KCuZrF7 (Cmcm): theory against experiment

### Volume
| source | value | notes |
|---|---|---|
| r2SCAN | 13.35 Å³/atom | calculated |
| r2SCAN+U | 13.31 Å³/atom | calculated |
| lab | 13.39 Å³/atom | diffraction |